## Zr2Si2TeSe (P4mm)
DFT (r2SCAN) results
volume: 20.9 Å³ per atom

## WC (Fm-3m)
DFT (r2SCAN) results
volume: 10.4 Å³ per atom
expt.: WC (P-6m2): volume 10.38 Å³/atom (diffraction)

## LuBiO2 (R-3m)
SevenNet-0 (machine-learned potential) results
volume: 18.0 Å³ per atom

## monoclinic ordered Sn0.125Si0.875 (Cm), -1.6% (001) biaxial strain
DFT-PBEsol results
volume: 21.1 Å³ per atom

## Ti5SnIn2O2 (I4/mmm)
BLYP+U results
volume: 18.1 Å³ per atom

## orthorhombic Na3SrCa2AsSb2 (Amm2)
PBEsol+D3(BJ) results
volume: 26.3 Å³ per atom

## Hf4VS6Se4 (P3m1)
rVV10 results
volume: 23.0 Å³ per atom

## trigonal LiLaSTe (P3m1)
WC results
volume: 28.8 Å³ per atom

## hexagonal TiRu7 (P-6m2)
optB86b-vdW results
volume: 13.8 Å³ per atom

## tetragonal YAsTe (P4/nmm), under an applied pressure of 3 GPa
AM05 results
volume: 23.4 Å³ per atom

## tetragonal Ti3Fe2In (P4/mmm)
DFT-PBEsol results
volume: 14.5 Å³ per atom

## monoclinic Be2F3I (Cm)
optB88-vdW+U results
volume: 18.7 Å³ per atom

## trigonal Na2CdTe2 (P3m1)
SOGGA results
volume: 29.4 Å³ per atom

## Cd2HgZnSe3S (Pmm2), +1.2% biaxial strain in the (001) plane
DFT-PBEsol results
volume: 25.9 Å³ per atom

## cubic Nb3WO8 (Pm-3m)
vdW-DF-cx results
volume: 10.3 Å³ per atom

## cubic perovskite BaMoO3 (Pm-3m)
PET-OMat-S (machine-learned potential) results
volume: 14.2 Å³ per atom